## C6H14N8NiO2 (P21/c)
r2SCAN+rVV10 results
volume: 9 Å3/atom
measured: volume 8.97 Å³/atom (100 K, diffraction)

## GeCl3 (R-3)
rev-vdW-DF2 results
volume: 30 Å3/atom

## HgSnBi2 (Fm-3m), at p = 4.5 GPa
r2SCAN results
volume: 27 Å3/atom

## Hg4STe3 (R3m)
r2SCAN results
volume: 33 Å3/atom

## PdAg (Fd-3m)
vdW-DF3-opt2 results
volume: 16 Å3/atom

## WAl4 (I4/m)
r2SCAN results
volume: 15 Å3/atom

## BaSr2Cu4 (Immm)
r2SCAN results
volume: 27 Å3/atom

## BaPb (P63/mmc)
vdW-DF-C09 results
volume: 43 Å3/atom

## MoCoGaC (P-6m2)
PBEsol results
volume: 12 Å3/atom

## RuIrO4 (Pmn21), +2.4% biaxial strain in the (001) plane
PBEsol results
volume: 11 Å3/atom

## UIrPb2 (Immm)
r2SCAN results
remark: doubtful: it relaxed to a cell whose proportions differ from the given one's by over 8%
volume: 26 Å3/atom

## CS2 (P42/mnm)
rev-vdW-DF2 results
volume: 27 Å3/atom